1. orthorhombic YLi<sub>5</sub>S<sub>4</sub> (space group Immm): r2SCAN V/N 18.5 Å³/atom
2. rhombohedral Nd<sub>3</sub>PbO<sub>6</sub> (space group R-3): HSE06 V/N 17.1 Å³/atom
3. Zr6Co2N (space group C2/m): r2SCAN V/N 18.0 Å³/atom
4. CrVO4-type indium(III) phosphate: r²SCAN+rVV10 V/N 12.0 Å³/atom [observed: volume = 11.75 Å³/atom (diffraction)]
5. trigonal CuErSe<sub>2</sub> (space group P3m1): r²SCANh V/N 22.6 Å³/atom
6. monoclinic Ga<sub>3</sub>Sc<sub>5</sub> (space group C2/m): r2SCAN V/N 20.9 Å³/atom
7. tetragonal In<sub>2</sub>AgSbTe<sub>2</sub> (space group I-4m2): r²SCAN+rVV10 V/N 33.9 Å³/atom
8. orthorhombic Ru<sub>2</sub>HoB<sub>2</sub> (space group Fddd): r2SCAN V/N 14.1 Å³/atom